- NbReS$_4$, two-dimensional (2D) nanosheet: PBE CBM depth below vacuum 4.5 eV
- ordered PbSe$_{0.5}$Te$_{0.5}$ (space group No. 156): vdW-DF-C09 calculated bandgap 0.8 eV [measured: PbSe0.5Te0.5 (alloy, Fm-3m): band gap 0.3 eV (300 K, optical gap)]
- Na$_2$NiO$_2$ (space group No. 139): PBE magnetic moment 0.4 Bohr magnetons per atom
- HfCu$_2$Al (space group No. 99), lattice fixed to that of TiCu$_2$Al: PET-OMat-S (machine-learned potential) lowest Γ-point phonon frequency excluding acoustic modes (imaginary reported as negative) 131.8 cm-1
- ordered In$_{0.75}$Ga$_{0.25}$Sb (space group No. 156): PET-OMAD-S (machine-learned potential) E$_f$ -0.1 eV atom⁻¹
- NbRu$_3$Al$_2$ (space group No. 65), under uniaxial strain of +3.6% in the [001] direction: PBEsol near-Fermi-level density of states (DOS, window half-width ≈ 0.2 eV) 0.406 states/eV per atom, strain energy 15.77 meV/atom, uniaxial stress (tension positive) 9.731 GPa
- Nb$_3$VSe$_6$ (space group No. 182): PBEsol cell length a 5.962 Å, cell length c 12.57 Å, theoretical density 6.896 g/cc, average nearest-neighbor distance 2.525 Å, min. Se–1NN distance 2.502 Å, longest Se bond length in the first coordination shell 2.607 Å
- Bi$_2$ScAlO$_6$ (space group No. 123): PBEsol cell length a 3.921 Å, cell length c 7.701 Å, theoretical density 8.216 g/cc, average nearest-neighbor distance 2.061 Å, min. Al–1NN distance 1.801 Å, longest Al bond length in the first coordination shell 1.961 Å
- Rb$_2$Cr$_2$Sb$_2$O$_7$ (space group No. 12): PBE+U magnetic moment 0.0 Bohr magnetons per atom
- WO$_3$ (tungsten trioxide) (space group No. 221), uniaxial ε_[001] = -4.5%, ε$_⊥$ = 0: vdW-DF-cx (remark: doubtful) directional harmonic mean hole mass ⟨1/m$_h$*⟩⁻¹ 1.624 m₀
- ScGeBi$_3$Se$_7$ (space group No. 156): r2SCAN+rVV10 theoretical density 6.665 g/cc, average nearest-neighbor distance 2.800 Å, cell length a 4.052 Å, cell length c 22.73 Å, average Se-site bond length (first coordination sphere) 2.892 Å
- ordered AlTe$_{0.5}$Se$_{0.25}$S$_{0.25}$ (space group No. 156), lattice fixed to that of Ga$_4$Te$_2$SeS: HSE06@PBE calculated lowest direct band-gap energy E$_{dir}$ 1.553 eV